When orthorhombic ZrNbMn [Imma] (uniaxial [001] strain of -0.8%) is calculated with PW91, the magnetic moment is 0.09 μB per atom.
We ran PET-OMat-S (machine-learned potential) on TaCu [R-3m] (remark: without LO-TO splitting) and found that its highest phonon wavenumber at q = 0 (without LO–TO splitting) is 211 cm⁻¹.
When SbBN2 [P-6m2] (on the lattice of AlBN2) is calculated with rev-vdW-DF2, the calculated band gap E<sub>g</sub> is 0.00 eV.
We ran SevenNet-l3i5 (machine-learned potential) on tetragonal IrNiCu<sub>4</sub>Ga<sub>4</sub> [P4mm] (uniaxial [001] strain of -0.75%) and found that its cell volume per atom is 13.3 Å³ per atom.
We ran DFT-PBEsol on rhombohedral ZnGeN<sub>2</sub> [R3m] and found that its E<sub>f</sub> is -0.12 eV per atom.
We ran DFT-PBEsol on monoclinic Sc<sub>3</sub>InGa<sub>2</sub>N<sub>6</sub> [Cm] (biaxial ε<sub>∥</sub> = +0.75%, (001) plane) and found that its d<sub>max</sub> from Ga to its first coordination shell is 2.208 Å and its strain component in the direction normal to (001) is -0.748 %.
We ran hybrid DFT (HSE06) on chalcopyrite CdGeAs<sub>2</sub> (biaxial ε<sub>∥</sub> = +0.75%, (001) plane) and found that its calculated min. direct gap is 0.184 eV. In the lab, unstrained CdGeAs2 (I-42d) shows a band gap of 0.53 eV.
When tetragonal CaSn<sub>2</sub>ZnO<sub>4</sub> [P4mm] is calculated with rev-vdW-DF2, the E<sub>f</sub> is -1.76 eV per atom.
We ran DFT (LDA) on Au and found that its cell volume per atom is 16.6 Å³ per atom. In experiments on it, the volume is 16.96 Å³/atom (diffraction).
When L12 Ni<sub>3</sub>Pt is calculated with DFT (r2SCAN), the D(E) averaged from about 0.2 eV below to about 0.2 eV above E<sub>F</sub> is 1.224 states/eV per atom, the average band velocity magnitude at E<sub>F</sub> is 2.971 10⁵ m/s, the spin polarisation in the vicinity of the Fermi level is -75.31 % and the maximum site-projected spin moment is 0.838 μ_B.
When trigonal In<sub>2</sub>AlN<sub>3</sub> [P3m1] (biaxial ε<sub>∥</sub> = -2%, (10-10) plane) is calculated with SevenNet-0+D3(BJ) (machine-learned potential), the cell volume per atom is 13.6 Å³ per atom.
When Pb2ZrSnO6 [Amm2] is calculated with LAK, the calculated min. direct gap is 2.964 eV.
When orthorhombic SnGeN<sub>2</sub> [Ima2] (biaxial ε<sub>∥</sub> = -2.25%, (001) plane) is calculated with DFT (r2SCAN), the calculated band gap E<sub>g</sub> is 0.82 eV.
We ran DFT (LDA) on trigonal Sc<sub>5</sub>VN<sub>6</sub> [P-3m1] and found that its calculated band gap E<sub>g</sub> is 0.00 eV.
When rhombohedral Zn<sub>5</sub>STe<sub>4</sub> [R3m] is calculated with DFT (LDA), the E<sub>f</sub> is -0.48 eV per atom.
We ran DFT (r2SCAN) on tetragonal In<sub>2</sub>GaAlSb<sub>4</sub> [P-4m2] and found that its calculated min. direct gap is 0.428 eV.
When K3Cl2Br [P-3m1] is calculated with GW (G0W0@PBE), the calculated min. direct gap is 7.201 eV.
We ran DFT-PBE on V3Cr6Co3C2 [Imm2] and found that its lattice parameter a is 7.517 Å, its cell length b is 7.588 Å and its unit-cell edge length c is 10.72 Å.
We ran DFT-PBEsol on orthorhombic HfSnGe<sub>2</sub>O<sub>8</sub> [Cmm2] ((010) plane strained biaxially by +2.4%, remaining dimensions unchanged) and found that its average nearest-neighbor distance is 1.961 Å, its d<sub>min</sub>(O–first shell) is 1.922 Å and its d<sub>max</sub> from O to its first coordination shell is 2.116 Å.
We ran Tersoff (force field) on 2H-Ge and found that its cell volume per atom is 22.6 Å³ per atom. As measured, Ge (Fd-3m) has a volume of 22.63 Å³/atom (diffraction).
We ran DFT-PBEsol on cubic KNbH<sub>3</sub> [Pm-3m] and found that its cell volume per atom is 12.1 Å³ per atom.
When tetragonal ScSbO<sub>4</sub> [I-4] is calculated with DFT-PBEsol, the electron effective mass is 1.55 m0.
When AlBi2FeO6 [C2/m, No. 12] is calculated with PET-OMat-S (machine-learned potential) (remark: without LO-TO splitting), the highest phonon wavenumber at q = 0 (without LO–TO splitting) is 691 cm⁻¹.
We ran BLYP on orthorhombic FeCo<sub>3</sub> [Cmmm] (uniaxial [001] strain of +2.25%) and found that its D(E) averaged from about 0.2 eV below to about 0.2 eV above E<sub>F</sub> is 1.108 states/eV per atom, its average band velocity magnitude at E<sub>F</sub> is 2.872 10⁵ m/s, its spin polarisation in the vicinity of the Fermi level is -72.98 %, its maximum site-projected spin moment is 2.580 μ_B, its E(ε) − E(0) is 2.842 meV atom⁻¹ and its uniaxial tensile stress (negative in compression) is 3.107 GPa.